Simulation summary

r2SCAN gives the cesium cobalt niobium sulfide CsCo$_2$NbS$_6$ [C2] a cell volume per atom of 24.3 Å3/atom.
r2SCAN predicts that CsTiO(BO3) [P3] has a cell volume per atom of 15.5 Å3/atom.
r2SCAN gives the potassium tantalum niobium oxide KTa$_2$Nb$_2$O$_6$ [P4/mmm] a cell volume per atom of 12.8 Å3/atom.
r2SCAN+rVV10 gives Bi$_2$O$_2$(TeO$_3$) [Cm] a cell volume per atom of 16.5 Å3/atom. Experiment gives Bi2O2(TeO3) (Aem2) a volume of 16.48 Å³/atom (diffraction).
r2SCAN predicts that the lutetium niobium carbide Lu$_3$Nb$_2$C$_5$ [R$\bar{3}$m] has a cell volume per atom of 12.9 Å3/atom.
r2SCAN predicts that VO$_2$F [Cc] has a cell volume per atom of 12.1 Å3/atom.
r2SCAN+rVV10 gives KZn4P3 [R-3m] a cell volume per atom of 19.6 Å3/atom. Measurements on it find a volume of 20.19 Å³/atom (200 K, diffraction).
r2SCAN+rVV10 predicts that La$_3$Co intermetallic [P$\bar{6}$m2] has a cell volume per atom of 29.9 Å3/atom.
r2SCAN+rVV10 predicts that K$_2$GeBr$_6$ [I4/m] has a cell volume per atom of 29.9 Å3/atom.
r2SCAN gives Zr(SCN)$_2$S [P$\bar{1}$] a cell volume per atom of 23.1 Å3/atom.
r2SCAN predicts that the barium rhenium oxide BaRe$_2$O$_8$ [R3] has a cell volume per atom of 24.9 Å3/atom.
r2SCAN gives SrErGa intermetallic [Pnma] a cell volume per atom of 29.8 Å3/atom.
r2SCAN gives the thallium hafnium fluoride Tl$_2$HfF$_6$ [R3m] a cell volume per atom of 23.2 Å3/atom.
PBEsol predicts that the barium magnesium nickel hydride BaMg$_2$NiH$_8$ [P$\bar{3}$m1] has a cell volume per atom of 9.9 Å3/atom.
r2SCAN+rVV10 gives Ba$_2$PBr [R$\bar{3}$m] a cell volume per atom of 36.8 Å3/atom.
r2SCAN+rVV10 gives the silver molybdenum oxide Ag$_2$Mo$_2$O$_7$ [P2$_1$] a cell volume per atom of 13.4 Å3/atom. In the lab, Ag2Mo2O7 (P-1) shows a volume of 13.36 Å³/atom (diffraction).
r2SCAN gives corundum-type Mg$_4$Nb$_2$O$_9$ a cell volume per atom of 10.8 Å3/atom. Experimentally, Mg4Nb2O9 (P-3c1) has a volume of 10.79 Å³/atom (diffraction).
r2SCAN predicts that MgPdSn intermetallic [P$\bar{6}$2m] has a cell volume per atom of 18.9 Å3/atom.
r2SCAN gives La3URu3 [R3c] a cell volume per atom of 26.2 Å3/atom.
r2SCAN gives pyrite-type RhTe$_2$ a cell volume per atom of 22.9 Å3/atom. Experimentally, RhTe2 (Pa-3) has a volume of 22.27 Å³/atom (diffraction).
r2SCAN+rVV10 gives Ti3PtN [P4/mbm] a cell volume per atom of 13.5 Å3/atom.
rev-vdW-DF2 gives tetradymite-type Bi$_2$TeSe$_2$ a cell volume per atom of 30.9 Å3/atom. As measured, it has a volume of 29.43 Å³/atom (diffraction).
r2SCAN+rVV10 gives SCl4 [P-1] a cell volume per atom of 24.5 Å3/atom.
r2SCAN+rVV10 gives NbS2ICl [C2/m] a cell volume per atom of 25.5 Å3/atom.
r2SCAN gives Tl2ZnF4 [I4/mmm] a cell volume per atom of 16.8 Å3/atom.
r2SCAN gives SrPbAlNbO$_6$ [F$\bar{4}$3m] a cell volume per atom of 11.9 Å3/atom.
r2SCAN predicts that the barium lead lanthanum fluoride BaPbLaF$_7$ [Imm2] has a cell volume per atom of 15.9 Å3/atom.
r2SCAN+rVV10 gives Li$_8$BaAu intermetallic [Pmmm] a cell volume per atom of 23.1 Å3/atom.
r2SCAN+rVV10 gives the lithium zinc silicide Li$_4$Zn$_5$Si$_3$ [Pmm2] a cell volume per atom of 14.6 Å3/atom.
HSE06 predicts that monoclinic BaBiO$_3$ [C2/m] has a cell volume per atom of 16.4 Å3/atom. Experimentally, BaBiO3 (C2/m) has a volume of 16.42 Å³/atom (diffraction).
r2SCAN+rVV10 predicts that the sodium telluride Na$_2$Te$_2$ [Pbam] has a cell volume per atom of 28.2 Å3/atom.
r2SCAN gives ZrHS [P-6m2] a cell volume per atom of 12.8 Å3/atom.